{"compound": "zinc metavanadate (ZnV2O6)", "space_group": "C2, #5", "system": "neutral v_Zn, 36-atom supercell", "method": "DFT (PBE)", "net spin magnetization integrated over the cell [μ_B]": 2, "largest local spin magnetic moment μ_spin [μ_B]": 0.155}
{"compound": "TiGaAl", "space_group": "I-4m2, #119", "system": "Sn_Al (next to 8 Al and 4 Ti), 1/8 substitution", "method": "DFT (PBE)", "density of states within about 0.4 eV of the Fermi energy [states/eV per atom]": 0.480}
{"compound": "VReSe4", "system": "sheet", "method": "DFT-LDA", "electron affinity χ [eV]": 4.3}
{"compound": "ordered InAs0.8Sb0.2", "space_group": "I-4m2, #119", "system": "(100) facet, 4.4 Å thick layer", "method": "r2SCAN meta-GGA", "E_vac − E_VBM [eV]": 5.0}
{"compound": "Cs2SnCl6", "space_group": "I4/mmm", "method": "PET-OMat-S (machine-learned potential)", "volume [Å3/atom]": 35, "measured": "Cs2SnCl6 (Fm-3m): volume = 30.77 Å³/atom (diffraction)"}
{"compound": "Pt3NiSiGe3", "space_group": "Pm", "system": "Pd substituting for Pt (next to 4 Ge, 4 Pt and 2 Si), 8.33% Pd", "method": "DFT (PBE)", "density of states within about 0.4 eV of the Fermi energy [states/eV per atom]": 0.331}
{"compound": "NiMg", "space_group": "Pm-3m, #221", "system": "(110) facet, 6.4 Å thick layer", "method": "DFT-LDA", "surface energy γ [J/m2]": 1.5}
{"compound": "TaW2Mo2", "space_group": "Fmm2, #42", "system": "(010) facet, 4.5 Å thick layer", "method": "DFT (PBE)", "surface energy γ [J/m2]": 2.8}
{"compound": "WSSe", "space_group": "Pm", "method": "r2SCAN meta-GGA", "calculated band gap [eV]": 1.0, "measured": "WSSe (P3m1): optical gap = 1.9 eV (film, 1 layer, 0 K, photoluminescence)"}
{"compound": "ordered TiGe0.5Si1.5", "space_group": "P2/c, #13", "system": "Nb_Ti (14-fold site), 25% Nb doping", "method": "r2SCAN meta-GGA", "density of states within about 0.4 eV of the Fermi energy [states/eV per atom]": 0.274}
{"compound": "PtAuSn8", "space_group": "C2, #5", "system": "neutral Pt_Sn (site 2 of 2), 30-atom supercell", "method": "r2SCAN meta-GGA", "density of states within about 0.4 eV of the Fermi energy [states/eV per atom]": 0.396}
{"compound": "SnGe3S2Te2", "space_group": "Pm", "method": "DFT (PBE)", "Debye temperature derived from elastic moduli [K]": 198.0}
{"compound": "PdNiSi2", "space_group": "Pmc21", "system": "(010) surface, 11.7 Å film", "method": "DFT (PBEsol)", "E_vac − E_F [eV]": 4.4}
{"compound": "α-zirconium nitride iodide", "system": "ultrathin sheet, 1L nanosheet", "method": "DFT-LDA", "electron effective mass m* [m₀]": 0.25}
{"compound": "AgTcO4", "space_group": "I41/a", "system": "(001) surface, 11.1 Å film", "method": "r2SCAN meta-GGA", "E_vac − E_VBM [eV]": 7.0}
{"compound": "In3PAsSb", "space_group": "P3m1", "system": "(11-20) surface, 6.6 Å film", "method": "PBE+D3", "E_vac − E_VBM [eV]": 4.8}
{"compound": "Sr3CrN3", "space_group": "P63/m, #176", "system": "(0001) facet, 10.5 Å thick layer", "method": "PET-OMat-S (machine-learned potential)", "surface energy γ [J/m2]": 0.5}
{"compound": "CaMgZn4As4", "space_group": "P2/m, #10", "system": "Na_Ca, 1/4 substitution", "method": "r2SCAN meta-GGA", "ΔE_sub [eV]": 1.9}
{"compound": "In3GaO6", "space_group": "R3", "method": "PBE+D3(BJ)", "calculated widest band gap in the vicinity of the Fermi level [eV]": 1.428, "calculated E_gap (HOMO-LUMO) [eV]": 1.428}
{"compound": "ordered Sn0.5Ge0.25Si0.25", "space_group": "P3m1, #156", "method": "GFN1-xTB (tight binding)", "elastic modulus C44 [GPa]": 15.81, "Poisson's ratio (Voigt–Reuss–Hill average)": 0.369, "Vickers hardness (empirical model) [GPa]": 2.434}
{"compound": "TiRhCoAl", "space_group": "P4mm", "system": "(110) surface, 8.5 Å film", "method": "revPBE", "remark": "doubtful: it includes the strain energy of another functional's geometry", "surface energy γ [J/m2]": 1.6}
{"compound": "LaYAl2O6", "space_group": "R32, #155", "system": "neutral V_Al, 40-atom supercell", "method": "r2SCAN meta-GGA", "net spin magnetization integrated over the cell [μ_B]": 3, "largest local spin magnetic moment μ_spin [μ_B]": 0.534}
{"compound": "HfSnO4", "space_group": "Cmmm, #65", "system": "(100) facet, 13.4 Å thick layer", "method": "DFT (PBEsol)", "remark": "doubtful: it includes the strain energy of another functional's geometry", "surface energy γ [J/m2]": 1.0}
{"compound": "ordered Cd2P3I0.5Cl0.5", "space_group": "C2, #5", "method": "PBEsol+D3(BJ)", "calculated band gap [eV]": 1.0}